Simulation summary

| compound | space group | system | functional | remark | result | experiment |
|---|---|---|---|---|---|---|
| Zn₂V₃O₈ | P1 | T/K = 600 | r2SCAN+U | - | κ_ph 4.0 W m⁻¹ K⁻¹; isotopically pure κ_ph 4.0 W m⁻¹ K⁻¹; polycrystalline lattice thermal conductivity (100 nm grain size) 2.9 W m⁻¹ K⁻¹; thermal diffusivity α (lattice only) 1.1 mm²/s; constant-volume volumetric heat capacity ρc_v 3.51 MJ/(m³ K); heat-capacity-weighted mean anharmonic linewidth relative to frequency (%) 6.6 | - |
| YAlO3 | R-3c | at 300 K | DFT-r2SCAN | - | lattice contribution to the thermal conductivity parallel to a 3.7 W m⁻¹ K⁻¹; lattice thermal conductivity along the b axis 3.7 W m⁻¹ K⁻¹; lattice part of the thermal conductivity along c 4.6 W m⁻¹ K⁻¹ | YAlO3 (orthorhombic, Pnma): thermal conductivity = 11 W/(m K) |
| La₃YSc₄O₁₂ | Pm | T/K = 300 | DFT-r2SCAN | - | κ_ph 3.9 W m⁻¹ K⁻¹; isotopically pure κ_ph 3.9 W m⁻¹ K⁻¹; polycrystalline lattice thermal conductivity (100 nm grain size) 2.5 W m⁻¹ K⁻¹; thermal diffusivity α (lattice only) 1.5 mm²/s; constant-volume volumetric heat capacity ρc_v 2.56 MJ/(m³ K); heat-capacity-weighted mean anharmonic linewidth relative to frequency (%) 2.9 | - |
| ordered InAs₀.₇₅P₀.₂₅ | P4̄3m | T/K = 600 | r2SCAN+rVV10 | - | κ_ph 11 W m⁻¹ K⁻¹; isotopically pure κ_ph 11 W m⁻¹ K⁻¹; polycrystalline lattice thermal conductivity (100 nm grain size) 4.2 W m⁻¹ K⁻¹; thermal diffusivity α (lattice only) 7.2 mm²/s; constant-volume volumetric heat capacity ρc_v 1.49 MJ/(m³ K); heat-capacity-weighted mean anharmonic linewidth relative to frequency (%) 2.2 | - |
| La6WO12 | R-3 | at 600 K | DFT-r2SCAN | - | κ_ph 2.0 W m⁻¹ K⁻¹; isotopically pure κ_ph 2.0 W m⁻¹ K⁻¹; polycrystalline lattice thermal conductivity (100 nm grain size) 1.7 W m⁻¹ K⁻¹; thermal diffusivity α (lattice only) 0.82 mm²/s; constant-volume volumetric heat capacity ρc_v 2.46 MJ/(m³ K); heat-capacity-weighted mean anharmonic linewidth relative to frequency (%) 6.3 | - |
| PbS | P63mc | at 300 K | r2SCAN+rVV10 | - | κ_ph 1.7 W m⁻¹ K⁻¹; isotopically pure κ_ph 1.7 W m⁻¹ K⁻¹; polycrystalline lattice thermal conductivity (100 nm grain size) 1.4 W m⁻¹ K⁻¹; thermal diffusivity α (lattice only) 1.1 mm²/s; constant-volume volumetric heat capacity ρc_v 1.49 MJ/(m³ K); heat-capacity-weighted mean anharmonic linewidth relative to frequency (%) 7.4 | PbS (Fm-3m): thermal conductivity = 2.3 W/(m K) (polycrystal, 295 K, laser flash) |
| La₂HfSe₅ | Pnma | T/K = 300 | DFT-r2SCAN | - | κ_ph 1.3 W m⁻¹ K⁻¹; isotopically pure κ_ph 1.4 W m⁻¹ K⁻¹; polycrystalline lattice thermal conductivity (100 nm grain size) 1.1 W m⁻¹ K⁻¹; thermal diffusivity α (lattice only) 0.84 mm²/s; constant-volume volumetric heat capacity ρc_v 1.60 MJ/(m³ K); heat-capacity-weighted mean anharmonic linewidth relative to frequency (%) 1.8 | - |
| CuAu-ordered Ga₀.₅Al₀.₅N | - | T/K = 300 | DFT-r2SCAN | - | lattice contribution to the thermal conductivity parallel to a 160 W m⁻¹ K⁻¹; lattice thermal conductivity along the b axis 160 W m⁻¹ K⁻¹; lattice part of the thermal conductivity along c 120 W m⁻¹ K⁻¹ | - |
| Mg₂ZnF₆ | Pnnm | T/K = 600 | DFT-r2SCAN | - | κ_ph 3.5 W m⁻¹ K⁻¹; isotopically pure κ_ph 3.5 W m⁻¹ K⁻¹; polycrystalline lattice thermal conductivity (100 nm grain size) 3.0 W m⁻¹ K⁻¹; thermal diffusivity α (lattice only) 1.0 mm²/s; constant-volume volumetric heat capacity ρc_v 3.42 MJ/(m³ K); heat-capacity-weighted mean anharmonic linewidth relative to frequency (%) 4.9 | - |
| Sr3Mn2O6 | I4/mmm | at 300 K | r2SCAN+U | - | κ_ph 5.8 W m⁻¹ K⁻¹; isotopically pure κ_ph 5.8 W m⁻¹ K⁻¹; polycrystalline lattice thermal conductivity (100 nm grain size) 4.2 W m⁻¹ K⁻¹; thermal diffusivity α (lattice only) 2.3 mm²/s; constant-volume volumetric heat capacity ρc_v 2.55 MJ/(m³ K); heat-capacity-weighted mean anharmonic linewidth relative to frequency (%) 2.2 | - |
| Ca(ClO₂)₂ (calcium chlorite) | Ccce | T/K = 600 | r2SCAN+rVV10 | - | κ_ph 2.1 W m⁻¹ K⁻¹; isotopically pure κ_ph 2.1 W m⁻¹ K⁻¹; polycrystalline lattice thermal conductivity (100 nm grain size) 1.9 W m⁻¹ K⁻¹; thermal diffusivity α (lattice only) 0.76 mm²/s; constant-volume volumetric heat capacity ρc_v 2.73 MJ/(m³ K); heat-capacity-weighted mean anharmonic linewidth relative to frequency (%) 5.7 | - |
| Ba₄Y₂Cu₆O₁₃ (YBCO6.5) | Pmmm | T/K = 300 | DFT-r2SCAN | metallic, and in good metals electrons carry most of the heat; the lattice part leaves out scattering by electrons, so may be too high | lattice contribution to the thermal conductivity parallel to a 3.7 W m⁻¹ K⁻¹; lattice thermal conductivity along the b axis 3.0 W m⁻¹ K⁻¹; lattice part of the thermal conductivity along c 1.2 W m⁻¹ K⁻¹ | - |
| CaMnSi₂O₆ | C2/c | T/K = 600 | r2SCAN+U | - | κ_ph 3.1 W m⁻¹ K⁻¹; isotopically pure κ_ph 3.1 W m⁻¹ K⁻¹; polycrystalline lattice thermal conductivity (100 nm grain size) 2.8 W m⁻¹ K⁻¹; thermal diffusivity α (lattice only) 0.98 mm²/s; constant-volume volumetric heat capacity ρc_v 3.16 MJ/(m³ K); heat-capacity-weighted mean anharmonic linewidth relative to frequency (%) 3.9 | - |
| CoFeAlO₄ | P4₁22 | T/K = 600 | r2SCAN+U | - | κ_ph 8.4 W m⁻¹ K⁻¹; isotopically pure κ_ph 8.4 W m⁻¹ K⁻¹; polycrystalline lattice thermal conductivity (100 nm grain size) 5.2 W m⁻¹ K⁻¹; thermal diffusivity α (lattice only) 2.2 mm²/s; constant-volume volumetric heat capacity ρc_v 3.75 MJ/(m³ K); heat-capacity-weighted mean anharmonic linewidth relative to frequency (%) 3.0 | - |
| BaRu₂O₆ | P3̄1m | T/K = 600 | DFT-r2SCAN | - | lattice contribution to the thermal conductivity parallel to a 3.9 W m⁻¹ K⁻¹; lattice thermal conductivity along the b axis 3.9 W m⁻¹ K⁻¹; lattice part of the thermal conductivity along c 1.6 W m⁻¹ K⁻¹ | - |
| Ru2SbAs3 | Pm | at 300 K | DFT-r2SCAN | - | lattice contribution to the thermal conductivity parallel to a 20 W m⁻¹ K⁻¹; lattice thermal conductivity along the b axis 25 W m⁻¹ K⁻¹; lattice part of the thermal conductivity along c 20 W m⁻¹ K⁻¹ | - |
| SrMnRhO₆ | P312 | T/K = 600 | DFT-r2SCAN | - | κ_ph 3.2 W m⁻¹ K⁻¹; isotopically pure κ_ph 3.2 W m⁻¹ K⁻¹; polycrystalline lattice thermal conductivity (100 nm grain size) 2.8 W m⁻¹ K⁻¹; thermal diffusivity α (lattice only) 1.1 mm²/s; constant-volume volumetric heat capacity ρc_v 2.92 MJ/(m³ K); heat-capacity-weighted mean anharmonic linewidth relative to frequency (%) 3.1 | - |
| BaZn₂As₂ | Fddd | T/K = 300 | r2SCAN+rVV10 | - | lattice contribution to the thermal conductivity parallel to a 2.0 W m⁻¹ K⁻¹; lattice thermal conductivity along the b axis 1.9 W m⁻¹ K⁻¹; lattice part of the thermal conductivity along c 1.7 W m⁻¹ K⁻¹ | - |
| SrPS₄ | P1̄ | T/K = 300 | r2SCAN+rVV10 | - | lattice contribution to the thermal conductivity parallel to a 0.82 W m⁻¹ K⁻¹; lattice thermal conductivity along the b axis 0.87 W m⁻¹ K⁻¹; lattice part of the thermal conductivity along c 1.1 W m⁻¹ K⁻¹ | - |
| Gd₃CdAlS₇ | P6₃ | T/K = 300 | DFT-r2SCAN | - | κ_ph 1.4 W m⁻¹ K⁻¹; isotopically pure κ_ph 1.5 W m⁻¹ K⁻¹; polycrystalline lattice thermal conductivity (100 nm grain size) 1.1 W m⁻¹ K⁻¹; thermal diffusivity α (lattice only) 0.83 mm²/s; constant-volume volumetric heat capacity ρc_v 1.74 MJ/(m³ K); heat-capacity-weighted mean anharmonic linewidth relative to frequency (%) 2.7 | - |
| X1-LSO | - | T/K = 600 | DFT-r2SCAN | - | lattice contribution to the thermal conductivity parallel to a 1.8 W m⁻¹ K⁻¹; lattice thermal conductivity along the b axis 2.6 W m⁻¹ K⁻¹; lattice part of the thermal conductivity along c 2.1 W m⁻¹ K⁻¹ | - |
| Bi₂MgS₄ | C2/m | T/K = 300 | DFT-r2SCAN | - | lattice contribution to the thermal conductivity parallel to a 1.7 W m⁻¹ K⁻¹; lattice thermal conductivity along the b axis 3.5 W m⁻¹ K⁻¹; lattice part of the thermal conductivity along c 0.81 W m⁻¹ K⁻¹ | - |
| Co₂AlO₄ | Imma | T/K = 300 | r2SCAN+U | - | κ_ph 43 W m⁻¹ K⁻¹; isotopically pure κ_ph 43 W m⁻¹ K⁻¹; polycrystalline lattice thermal conductivity (100 nm grain size) 19 W m⁻¹ K⁻¹; thermal diffusivity α (lattice only) 14 mm²/s; constant-volume volumetric heat capacity ρc_v 3.00 MJ/(m³ K); heat-capacity-weighted mean anharmonic linewidth relative to frequency (%) 0.52 | - |
| LaY₃S₆ | P2₁/m | T/K = 600 | DFT-r2SCAN | - | lattice contribution to the thermal conductivity parallel to a 1.4 W m⁻¹ K⁻¹; lattice thermal conductivity along the b axis 2.3 W m⁻¹ K⁻¹; lattice part of the thermal conductivity along c 1.7 W m⁻¹ K⁻¹ | - |
| SrAl₂Te₄ | P4/nbm | T/K = 600 | r2SCAN+rVV10 | - | κ_ph 1.0 W m⁻¹ K⁻¹; isotopically pure κ_ph 1.0 W m⁻¹ K⁻¹; polycrystalline lattice thermal conductivity (100 nm grain size) 0.83 W m⁻¹ K⁻¹; thermal diffusivity α (lattice only) 0.82 mm²/s; constant-volume volumetric heat capacity ρc_v 1.24 MJ/(m³ K); heat-capacity-weighted mean anharmonic linewidth relative to frequency (%) 2.9 | - |
| CaSn₂O₅ | Cmcm | T/K = 600 | DFT-r2SCAN | - | κ_ph 2.5 W m⁻¹ K⁻¹; isotopically pure κ_ph 2.5 W m⁻¹ K⁻¹; polycrystalline lattice thermal conductivity (100 nm grain size) 2.1 W m⁻¹ K⁻¹; thermal diffusivity α (lattice only) 0.92 mm²/s; constant-volume volumetric heat capacity ρc_v 2.70 MJ/(m³ K); heat-capacity-weighted mean anharmonic linewidth relative to frequency (%) 7.8 | - |
| Fe₂(SeO₄)₃ (iron(III) selenate) | R3̄ | T/K = 300 | r2SCAN+U | - | κ_ph 1.3 W m⁻¹ K⁻¹; isotopically pure κ_ph 1.3 W m⁻¹ K⁻¹; polycrystalline lattice thermal conductivity (100 nm grain size) 1.2 W m⁻¹ K⁻¹; thermal diffusivity α (lattice only) 0.60 mm²/s; constant-volume volumetric heat capacity ρc_v 2.10 MJ/(m³ K); heat-capacity-weighted mean anharmonic linewidth relative to frequency (%) 4.3 | - |
| MnV₂TeO₇ | P1̄ | T/K = 300 | r2SCAN+U | - | lattice contribution to the thermal conductivity parallel to a 6.3 W m⁻¹ K⁻¹; lattice thermal conductivity along the b axis 5.4 W m⁻¹ K⁻¹; lattice part of the thermal conductivity along c 4.2 W m⁻¹ K⁻¹ | - |
| MgZnNiTi₃O₉ | P3 | T/K = 300 | r2SCAN+U | - | κ_ph 5.8 W m⁻¹ K⁻¹; isotopically pure κ_ph 5.9 W m⁻¹ K⁻¹; polycrystalline lattice thermal conductivity (100 nm grain size) 4.0 W m⁻¹ K⁻¹; thermal diffusivity α (lattice only) 1.9 mm²/s; constant-volume volumetric heat capacity ρc_v 3.03 MJ/(m³ K); heat-capacity-weighted mean anharmonic linewidth relative to frequency (%) 2.4 | - |
| Mg₁₄NiVO₁₆ | P4/mmm | T/K = 300 | r2SCAN+U | - | κ_ph 33 W m⁻¹ K⁻¹; isotopically pure κ_ph 35 W m⁻¹ K⁻¹; polycrystalline lattice thermal conductivity (100 nm grain size) 14 W m⁻¹ K⁻¹; thermal diffusivity α (lattice only) 10 mm²/s; constant-volume volumetric heat capacity ρc_v 3.30 MJ/(m³ K); heat-capacity-weighted mean anharmonic linewidth relative to frequency (%) 0.73 | - |
| SmBi₂O₄I | P4/mmm | T/K = 300 | DFT-r2SCAN | - | lattice contribution to the thermal conductivity parallel to a 7.9 W m⁻¹ K⁻¹; lattice thermal conductivity along the b axis 7.9 W m⁻¹ K⁻¹; lattice part of the thermal conductivity along c 1.2 W m⁻¹ K⁻¹ | - |
| Sr₄N₂S | Cmcm | T/K = 300 | DFT-r2SCAN | - | κ_ph 2.1 W m⁻¹ K⁻¹; isotopically pure κ_ph 2.1 W m⁻¹ K⁻¹; polycrystalline lattice thermal conductivity (100 nm grain size) 1.7 W m⁻¹ K⁻¹; thermal diffusivity α (lattice only) 1.3 mm²/s; constant-volume volumetric heat capacity ρc_v 1.65 MJ/(m³ K); heat-capacity-weighted mean anharmonic linewidth relative to frequency (%) 4.3 | - |